DFT results

CoSiV(110) surface in F-43m, film thickness 7.7 Å
functional: DFT-PBE
computed electronic band gap: 0.00 eV

AsIn, thin film exposing the (110) face, approximately 9 Å thick, with N on the outermost As sites
functional: RPBE+D3(BJ)
computed electronic band gap: 0.18 eV

MoS<sub>3</sub>SeW in Cm, freestanding sheet, 2-layer
functional: DFT-PBE
computed electronic band gap: 1.11 eV

Pb<sub>2</sub>SSe in R-3m
functional: LAK
computed electronic band gap: 1.08 eV
lab value: PbS0.5Se0.5 (alloy, Fm-3m): band gap = 0.33 eV (300 K)

AsGaInSb in P3m1
functional: AM05
computed electronic band gap: 0.00 eV

Ba<sub>2</sub>BiNbO<sub>6</sub> in I4/m
functional: optB88-vdW
computed electronic band gap: 2.34 eV
lab value: Ba2BiNbO6 (double perovskite, R-3): band gap = 2.8 eV (film, 300 K, UV-vis-NIR absorption)

ZrTi2N3 in C2/m, (100) surface, 13.0 Å film
functional: DFT-r2SCAN
computed electronic band gap: 0.00 eV

Mg<sub>2</sub>O<sub>4</sub>Sn(010) surface in Pbam, film thickness 14.7 Å
functional: PBE0@PBE
computed electronic band gap: 5.42 eV

CuZn(10-10) surface in R-3m, film thickness 6.0 Å
functional: WC
computed electronic band gap: 0.00 eV
lab value: bulk CuZn (Pm-3m): band gap = 0 eV (metallic, no gap)

rock-salt NY(001) surface in Fm-3m, film thickness 7.4 Å
functional: HSE06@PBE
computed electronic band gap: 1.48 eV
lab value: bulk NY (Fm-3m): band gap = 1.5 eV

BrCuTe<sub>2</sub>, freestanding sheet
functional: DFT-PBE
computed electronic band gap: 0.86 eV

MgZnO2 in R-3m, (11-20) surface, 7.6 Å film
functional: DFT-HSE06
computed electronic band gap: 2.30 eV
lab value: Mg0.5Zn0.5O (alloy): band gap = 4.5 eV (film, metastable solid solution)

SnSiO4 in I-4, (100) surface, 10.5 Å film
functional: HSE06@PBE
computed electronic band gap: 4.33 eV

Ga<sub>2</sub>O<sub>3</sub> in R-3
functional: DFT-PBEsol
computed electronic band gap: 2.70 eV
lab value: Ga2O3 (C2/m): band gap = 4.8 eV

Pb<sub>3</sub>S<sub>2</sub>Se in I4/mmm
functional: DFT-PBEsol
computed electronic band gap: 0.38 eV

CoNi(11-20) surface in P-6m2, film thickness 4.9 Å
functional: DFT-r2SCAN
computed electronic band gap: 0.00 eV

Ga6Te3Se2S, sheet
functional: HSE06@PBE
computed electronic band gap: 2.15 eV

CaPbTe2, (11-20) film, about 9 Å thick ({110} on the underlying cubic axes), with S for the outermost Te
functional: DFT-PBEsol
computed electronic band gap: 1.47 eV

Sc2AlN3 in C2/m, (100) surface, 4.6 Å film
functional: DFT-r2SCAN
computed electronic band gap: 0.00 eV

TiW(100) surface in P2<sub>1</sub>/m, film thickness 8.2 Å
functional: DFT-PBE
computed electronic band gap: 0.00 eV

BaSi(100) surface in Cmcm, film thickness 7.4 Å
functional: DFT-PBEsol
computed electronic band gap: 0.00 eV

MoSeTe in Pnma, sheet, 2 layers
functional: rVV10
computed electronic band gap: 0.94 eV

Cd<sub>3</sub>SeTe<sub>2</sub>(100) surface in I-4m2, film thickness 4.5 Å
functional: HSE06@PBE
computed electronic band gap: 2.51 eV

beta-Sn3N4 in P63/m
functional: AM05
computed electronic band gap: 0.00 eV
lab value: Sn3N4 (γ, spinel, Fd-3m): band gap = 1.55 eV

rhombohedral AlLaO<sub>3</sub>
functional: WC
computed electronic band gap: 3.96 eV
lab value: band gap = 5.5 eV (rhombohedral perovskite, single crystal, 300 K, VUV optical absorption)

Fe2S3 in R-3c
functional: DFT (LDA)
computed electronic band gap: 0.00 eV

AlO<sub>3</sub>Y in R-3c
functional: DFT-HSE06
computed electronic band gap: 6.84 eV

Ga<sub>2</sub>InTe<sub>3</sub>, freestanding sheet
functional: DFT-PBE
computed electronic band gap: 1.48 eV

β-GaSe in P63/mmc, sheet, 3 layers
functional: HSE06@PBE
computed electronic band gap: 2.14 eV
lab value: GaSe (P63/mmc): band gap = 2.3 eV (film, 3 layers, 77 K, scanning tunnelling spectroscopy)

3R-S<sub>2</sub>W, freestanding sheet, 1-layer
functional: DFT (LDA)
computed electronic band gap: 1.91 eV
lab value: S2W (R3m): optical gap = 2.02 eV (film, 1 layer, photoluminescence band centre)

Al<sub>2</sub>GaInO<sub>6</sub> in R3
functional: PBE0@PBE
computed electronic band gap: 5.23 eV

Al<sub>4</sub>As<sub>2</sub>PSb in Pm
functional: DFT-PBEsol
computed electronic band gap: 0.68 eV